DFT results

crystal  space group  functional  result  experimental value
Cd1 I6 In4  P4/mnc  r2SCAN+rVV10  rate of change of the top mode's frequency with pressure 5.4 cm-1/GPa; Grueneisen coefficient of the highest-lying vibrational mode 0.70; lowest mode Grüneisen parameter γi, excluding modes below 50 cm-1 0.7; volumetric elastic modulus 19 GPa  -
B6 Ba2 Mg1 O12  R-3  DFT-r2SCAN  rate of change of the top mode's frequency with pressure 4.9 cm-1/GPa; Grueneisen coefficient of the highest-lying vibrational mode 0.20; lowest mode Grüneisen parameter γi, excluding modes below 50 cm-1 -0.17; volumetric elastic modulus 62 GPa  -
cubic BAs  F-43m  DFT-r2SCAN  rate of change of the top mode's frequency with pressure 5.0 cm-1/GPa; Grueneisen coefficient of the highest-lying vibrational mode 1.00; lowest mode Grüneisen parameter γi, excluding modes below 50 cm-1 1.0; volumetric elastic modulus 141 GPa  bulk modulus = 148 GPa (zinc blende)
Hg1 Mo1 O4  C2/c  DFT-r2SCAN  rate of change of the top mode's frequency with pressure -1.9 cm-1/GPa; Grueneisen coefficient of the highest-lying vibrational mode -0.12; lowest mode Grüneisen parameter γi, excluding modes below 50 cm-1 -0.2; volumetric elastic modulus 56 GPa  -
Fe5 Si1  P-3m1  DFT-r2SCAN  rate of change of the top mode's frequency with pressure 3.1 cm-1/GPa; Grueneisen coefficient of the highest-lying vibrational mode 1.51; lowest mode Grüneisen parameter γi, excluding modes below 50 cm-1 1.0; volumetric elastic modulus 174 GPa  -
Nb2Se  C2/m  DFT-r2SCAN  rate of change of the top mode's frequency with pressure 2.6 cm-1/GPa; Grueneisen coefficient of the highest-lying vibrational mode 1.31; lowest mode Grüneisen parameter γi, excluding modes below 50 cm-1 0.3; volumetric elastic modulus 128 GPa  -
Cr1 In1 O3  Pnma  r2SCAN+U  rate of change of the top mode's frequency with pressure 4.0 cm-1/GPa; Grueneisen coefficient of the highest-lying vibrational mode 1.22; lowest mode Grüneisen parameter γi, excluding modes below 50 cm-1 -0.6; volumetric elastic modulus 210 GPa  -
Fe1 Ni8  I4/mmm  DFT-r2SCAN  rate of change of the top mode's frequency with pressure 2.5 cm-1/GPa; Grueneisen coefficient of the highest-lying vibrational mode 1.98; lowest mode Grüneisen parameter γi, excluding modes below 50 cm-1 1.58; volumetric elastic modulus 221 GPa  -
In1 S1  Pnnm  DFT-r2SCAN  rate of change of the top mode's frequency with pressure 0.3 cm-1/GPa; Grueneisen coefficient of the highest-lying vibrational mode 0.02; lowest mode Grüneisen parameter γi, excluding modes below 50 cm-1 -0.8; volumetric elastic modulus 20 GPa  -
F5 Fe1 K2  C2/m  r2SCAN+U  rate of change of the top mode's frequency with pressure 8.1 cm-1/GPa; Grueneisen coefficient of the highest-lying vibrational mode 0.57; lowest mode Grüneisen parameter γi, excluding modes below 50 cm-1 -0.9; volumetric elastic modulus 39 GPa  -
Ba2ZnBi2  Ibam  r2SCAN+rVV10  rate of change of the top mode's frequency with pressure 5.7 cm-1/GPa; Grueneisen coefficient of the highest-lying vibrational mode 1.20; lowest mode Grüneisen parameter γi, excluding modes below 50 cm-1 0.2; volumetric elastic modulus 33 GPa  -
ordered Mg0.25Cd0.75Te  P-43m  r2SCAN+rVV10  rate of change of the top mode's frequency with pressure 10.2 cm-1/GPa; Grueneisen coefficient of the highest-lying vibrational mode 1.70; lowest mode Grüneisen parameter γi, excluding modes below 50 cm-1 1.3; volumetric elastic modulus 42 GPa  -
elpasolite Cs2NaSmCl6  -  r2SCAN+rVV10  rate of change of the top mode's frequency with pressure 14.1 cm-1/GPa; Grueneisen coefficient of the highest-lying vibrational mode 1.15; lowest mode Grüneisen parameter γi, excluding modes below 50 cm-1 -0.1; volumetric elastic modulus 24 GPa  -
Ge3 Ta5  I4/mcm  DFT-r2SCAN  rate of change of the top mode's frequency with pressure 2.2 cm-1/GPa; Grueneisen coefficient of the highest-lying vibrational mode 1.55; lowest mode Grüneisen parameter γi, excluding modes below 50 cm-1 1.4; volumetric elastic modulus 214 GPa  -
C1 N2 O2 Y2  P-3m1  DFT-r2SCAN  rate of change of the top mode's frequency with pressure 6.8 cm-1/GPa; Grueneisen coefficient of the highest-lying vibrational mode 0.41; lowest mode Grüneisen parameter γi, excluding modes below 50 cm-1 -0.3; volumetric elastic modulus 129 GPa  -
AlB2  P6/mmm  DFT-r2SCAN  rate of change of the top mode's frequency with pressure 5.5 cm-1/GPa; Grueneisen coefficient of the highest-lying vibrational mode 1.05; lowest mode Grüneisen parameter γi, excluding modes below 50 cm-1 1.05; volumetric elastic modulus 188 GPa  bulk modulus = 170 GPa
As2 Rh1  P21/c  DFT-r2SCAN  rate of change of the top mode's frequency with pressure 3.0 cm-1/GPa; Grueneisen coefficient of the highest-lying vibrational mode 1.47; lowest mode Grüneisen parameter γi, excluding modes below 50 cm-1 0.4; volumetric elastic modulus 146 GPa  -
H4 Na2 O4 Zn1  P21/c  DFT-r2SCAN  rate of change of the top mode's frequency with pressure -4.0 cm-1/GPa; Grueneisen coefficient of the highest-lying vibrational mode -0.04; lowest mode Grüneisen parameter γi, excluding modes below 50 cm-1 -0.31; volumetric elastic modulus 35 GPa  -
Rh2CoSb  I4/mmm  DFT-r2SCAN  rate of change of the top mode's frequency with pressure 3.0 cm-1/GPa; Grueneisen coefficient of the highest-lying vibrational mode 2.73; lowest mode Grüneisen parameter γi, excluding modes below 50 cm-1 2.2; volumetric elastic modulus 201 GPa  -
SrRu2O6  P-31m  DFT-r2SCAN  rate of change of the top mode's frequency with pressure 3.8 cm-1/GPa; Grueneisen coefficient of the highest-lying vibrational mode 0.53; lowest mode Grüneisen parameter γi, excluding modes below 50 cm-1 -0.3; volumetric elastic modulus 92 GPa  -
Cu2 Mg1 S2 Se2 Si1  C2  DFT-r2SCAN  rate of change of the top mode's frequency with pressure 7.9 cm-1/GPa; Grueneisen coefficient of the highest-lying vibrational mode 1.19; lowest mode Grüneisen parameter γi, excluding modes below 50 cm-1 -1.4; volumetric elastic modulus 73 GPa  -
B6 Co21 Ga2  Fm-3m  DFT-r2SCAN  rate of change of the top mode's frequency with pressure 4.5 cm-1/GPa; Grueneisen coefficient of the highest-lying vibrational mode 1.85; lowest mode Grüneisen parameter γi, excluding modes below 50 cm-1 0.85; volumetric elastic modulus 236 GPa  -
Lu3Ga5O12 garnet  -  DFT-r2SCAN  rate of change of the top mode's frequency with pressure 4.7 cm-1/GPa; Grueneisen coefficient of the highest-lying vibrational mode 1.12; lowest mode Grüneisen parameter γi, excluding modes below 50 cm-1 0.3; volumetric elastic modulus 183 GPa  -
fersmite (CaNb2O6)  -  DFT-r2SCAN  rate of change of the top mode's frequency with pressure 4.0 cm-1/GPa; Grueneisen coefficient of the highest-lying vibrational mode 0.44; volumetric elastic modulus 100 GPa  -
Ti2CdC  P63/mmc  DFT-r2SCAN  rate of change of the top mode's frequency with pressure 4.6 cm-1/GPa; Grueneisen coefficient of the highest-lying vibrational mode 0.90; lowest mode Grüneisen parameter γi, excluding modes below 50 cm-1 0.86; volumetric elastic modulus 123 GPa  -
Cu1 O1 Sc3  Cmcm  DFT-r2SCAN  rate of change of the top mode's frequency with pressure 6.3 cm-1/GPa; Grueneisen coefficient of the highest-lying vibrational mode 1.76; lowest mode Grüneisen parameter γi, excluding modes below 50 cm-1 0.83; volumetric elastic modulus 106 GPa  -
Ag3 S4 Sb1  I-42m  DFT-r2SCAN  rate of change of the top mode's frequency with pressure 6.6 cm-1/GPa; Grueneisen coefficient of the highest-lying vibrational mode 1.05; lowest mode Grüneisen parameter γi, excluding modes below 50 cm-1 0.3; volumetric elastic modulus 54 GPa  -
CaC6  R-3m  DFT-r2SCAN  rate of change of the top mode's frequency with pressure 6.8 cm-1/GPa; Grueneisen coefficient of the highest-lying vibrational mode 0.55; lowest mode Grüneisen parameter γi, excluding modes below 50 cm-1 -3.3; volumetric elastic modulus 119 GPa  bulk modulus = 119 GPa (rhombohedral, 300 K, synchrotron x-ray diffraction in diamond-anvil cell)
Ca1 Li1 Sb1  Pnma  DFT-r2SCAN  rate of change of the top mode's frequency with pressure 14.8 cm-1/GPa; Grueneisen coefficient of the highest-lying vibrational mode 1.51; lowest mode Grüneisen parameter γi, excluding modes below 50 cm-1 0.7; volumetric elastic modulus 37 GPa  -